With PBE, we obtain for B incorporated on the C sublattice (next to 2 Hf and 4 Zr) in ZrHfC2 (P4/mmm) (1 in every 16 substituted) a D(E) averaged from about 0.4 eV below to about 0.4 eV above EF of 0.171 states/eV per atom.
Calculations on a neutral Zr vacancy in ZrOSe (P4/nmm) (24-atom cell, from the pure elements) with PBE (remark: doubtful: it includes the strain energy of another functional's geometry) yield a formation enthalpy of 7.97 eV.
With PBE, we obtain for a film, in (100) orientation, of Mo3Nb2 (film thickness ~13 Å, {211}-oriented with respect to the parent cubic axes, Re in place of the outermost Mo) a calculated energy band gap of 0.00 eV.
Calculations on the (100) surface plane of ScLa3 (Imm2) (d_slab = 7.2 Å) with r²SCAN yield a work function φ of 2.78 eV.
Calculations on HgMgS2 (R3m) with PBE yield an a of 4.146 angstrom, a c lattice constant of 20.10 angstrom, a ρ of 4.812 g cm⁻³, an average nearest-neighbor distance of 2.501 angstrom and a shortest interatomic contact of 2.468 angstrom.
Calculations on the (100) surface of Ta3WN4 (Imm2) (5.8 Å film) with r²SCAN yield an E_surf of 2.94 J/m2.
Calculations on Rh4NiCuS8 (F-43m) with LDA (remark: doubtful: the average over energy may be far from the value at the Fermi level itself, and can even change the other way) yield a D(E) averaged from about 0.4 eV below to about 0.4 eV above EF of 0.605 states/eV per atom.
With rev-vdW-DF2, we obtain for the (001) surface of AuSn2 (I4/mmm) (6.5 Å film) an E_surf of 0.36 J/m2.
Calculations on a neutral Pd antisite on the Si site in Pd2Si (Pnma) (24-atom supercell, Pd-rich conditions) with LAK (remark: doubtful: it includes the strain energy of another functional's geometry) yield a formation enthalpy of 0.78 eV.
With PET-MAD-S 1.6 (machine-learned potential), we obtain for the (11-20) surface plane of Zn5S3Se2 (R3m) (d_slab = 5.9 Å) an E_surf of 0.50 J/m2.
In the lab, TaGe2 (P6222) shows a = 4.938, c = 6.73 Å (diffraction) and a density of 11.392 g/cm³ (CrSi2 type, X-ray density). With PBE, we obtain for CrSi2-type TaGe2 an a of 5.003 angstrom, a c lattice constant of 6.808 angstrom, a ρ of 11.01 g cm⁻³, an average nearest-neighbor distance of 2.685 angstrom and an average distance d_avg from Ta to the 10 nearest atoms of 2.811 angstrom.
Calculations on the (100) surface of SnMgO2 (P4/nmm) (4.7 Å film) with MACE-MPA-0+D3(BJ) (machine-learned potential) yield an E_surf of 1.32 J/m2.
Calculations on Cr5W2 (C2/m) with PBEsol yield a shortest interatomic contact of 2.427 angstrom.
Calculations on Hf incorporated on the Ta sublattice in WTaN2 (Pmm2) (1 in every 8 substituted) with SevenNet-0 (machine-learned potential) yield a substitution energy E_sub of -1.36 eV.
With RPBE, we obtain for LiB2C4 (Amm2) a D(E) averaged from about 0.2 eV below to about 0.2 eV above EF of 0.221 states/eV per atom.
Calculations on the (010) surface plane of HgCd5S6 (Cm) (d_slab = 18.9 Å) with LDA yield an electron affinity (EA) of 4.80 eV.
Experimentally, TiBaO3 (P4mm) has a volume of 12.86 Å³/atom (diffraction). Calculations on tetragonal TiBaO3 with SevenNet-0+D3(BJ) (machine-learned potential) yield a mean atomic volume of 13.1 A^3/atom.
Calculations on a nanosheet of BiSbSeTe2 (R3m) (thickness 1 layer) with r²SCAN+D4 (remark: doubtful) yield an ionisation energy of 5.23 eV.
Calculations on the (010) surface plane of GaIn4P4As (Cm) (d_slab = 8.2 Å) with PBEsol yield an E_surf of 0.66 J/m2.
Calculations on the (001) surface plane of Al5Ni (P2/m) (d_slab = 12.9 Å) with r²SCAN+rVV10 (remark: doubtful: the cells may differ in a second way, such as a distortion that only some of them made, so their differences needn't come from the stated change) yield a D(E) averaged from about 0.2 eV below to about 0.2 eV above EF of 0.443 states/eV per atom.
Calculations on Ge incorporated on the Al sublattice (next to 8 Al and 4 Cu) in Al3Cu2 (I4/mmm) (1 in every 15 substituted) with PET-MAD-S 1.6 (machine-learned potential) yield a substitution energy E_sub of 0.60 eV.
Calculations on the (001) surface plane of GeSiO4 (P21) (d_slab = 14.1 Å) with MACE-MPA-0 (machine-learned potential) yield an E_surf of 1.39 J/m2.
With revPBE+D3(BJ), we obtain for Sb2Te3 (R-3m) a calculated energy gap between occupied and unoccupied states of 0.091 eV.
With PBEsol, we obtain for AlZr3Ti2 (R32) a D(E) averaged from about 0.4 eV below to about 0.4 eV above EF of 1.199 states/eV per atom.